Bi2UO6 [Immm] was studied in r²SCAN, where its volume equals 14 Å³/atom.

Ru₃Se₅F₂ [P2₁] was studied in r2SCAN+rVV10, where its formation energy equals -0.9 eV/atom.

RhN₃O₆ [P6₃] was studied in the RPA on formation and cohesion (on r2SCAN's orbitals), where its cohesive energy by the RPA equals 3.68 eV per atom and its formation energy by the RPA equals -0.21 eV per atom.

CoNiO₃ [R3] was studied in HSE, where its theoretical least direct gap equals 2.31 eV, its density equals 6.35 g/cm³ and its energy above competing phases equals 140 meV/atom.

Sn₃FeCa [Pm3̄n] was studied in r²SCAN, where its net magnetic moment equals 0.0 μB/atom.

Within r2SCAN+rVV10, SnMn₃ [Pmmn] is found to have a net magnetic moment of 0.8 μB/atom.

Within r2SCAN+rVV10, Ba₆Si₂OS [C2/m] is found to have a volume of 34 Å³/atom.

SnFe₂VTaSb [P4̄m2] was studied in r²SCAN, where its bulk modulus equals 113 GPa.

W₂TiO₇ [P1̄] was studied in r2SCAN+U+rVV10 (remark: the magnetic order is undecided), where its net magnetic moment equals 0.2 μB/atom.

La4NiAu3 [Pmm2] was studied in r²SCAN, where its bulk modulus equals 67 GPa.

CaBe2As2 [P-3m1] was studied in r²SCAN, where its formation energy equals -0.8 eV/atom.

Within r²SCAN, the (1 1 0) surface of AuCs₂I [Fm3̄m] is found to have a surface energy of 0.1 J/m2.

Within r²SCAN, Pt₂Mn₃Ca [P6/mmm] is found to have a largest atomic moment of 3.97 μB, a magnetisation of 0.00 T, a size of the spin polarisation at Fermi level of 0.00 % and a lead of parallel spins over the best other order of -136.8 meV per magnetic atom.

Within r²SCAN, BaCaAu2As2 [Pnnm] is found to have a volume of 25 Å³/atom.

Within r²SCAN, the (1 0 1) surface of chalcopyrite InLiTe₂ [I4̄2d] is found to have a surface energy of 0.4 J/m2.

Within r²SCAN, Fe₃MnTa₂ [R3̄m] is found to have a bulk modulus of 190 GPa.

Experimentally, Os2Cd2O7 (Fd-3m) has an ordered moment of 0.59 μB (for Os, by neutron diffraction). Within r²SCAN, Os₂Cd₂O₇ [Fd3̄m] is found to have a largest atomic moment of 1.07 μB, a magnetisation of 0.00 T and a lead of parallel spins over the best other order of -218 meV per magnetic atom.

Mo₂Al₂O₇ [P1̄] was studied in HSE, where its theoretical least direct gap equals 1.49 eV.

Y₇Ge [Pnma] was studied in r²SCAN, where its largest atomic moment equals 0.38 μB, its magnetisation equals 0.17 T, its size of the spin polarisation at Fermi level equals 6 % and its lead of parallel spins over the best other order equals 5 meV per magnetic atom.

Within r²SCAN, V₂LiO₄ [Fd3̄m] is found to have a theoretical band gap of 0.0 eV.

ZnRh2SiS6 [Imma] was studied in r²SCAN, where its density equals 4.60 g/cm³, its energy above competing phases equals -5 meV/atom and its cohesive energy equals 4.22 eV/atom.

InTi [P4/mmm] was studied in GGA-PBEsol, where its formation energy equals -0.2 eV/atom.

Within r²SCAN, SnFe₄MoTi₂ [P4/mmm] is found to have a formation energy of 0.0 eV/atom.

Within r²SCAN, NiLiB [P2₁/c] is found to have a density of 4.04 g/cm³, a cohesive energy of 4.50 eV/atom and a states at Fermi level of 0.26 per eV per atom.

Within r2SCAN+rVV10, Mn₂NaRbP₂ [P4/nmm] is found to have a net magnetic moment of 0.0 μB/atom.

Cu₃Ru₃Ti₄ [P4/mmm] (without spin polarization) was studied in r²SCAN, where its volume equals 14 Å³/atom.

SrMnF6 [R-3] was studied in derived from r2SCAN and from the RPA on formation and cohesion (on r2SCAN's orbitals), where its excess of the RPA's formation energy over the functional's equals 0.22 eV per atom.

Within r2SCAN+U, CuGaO2 [P-6m2] is found to have a net magnetic moment of 0.0 μB/atom.

Bi₂ZnAgNi [R3m] was studied in r2SCAN+rVV10, where its formation energy equals 0.1 eV/atom.

Ba₈Na₄IBr₃O₂₄ [Pm3̄m] was studied in r²SCAN, where its bulk modulus equals 90 GPa.

WSr₃P₄ [R3c] was studied in r²SCAN, where its net magnetic moment equals 0.0 μB/atom.

Hf₂AlO₃ [Cmcm] was studied in r²SCAN, where its volume equals 15 Å³/atom.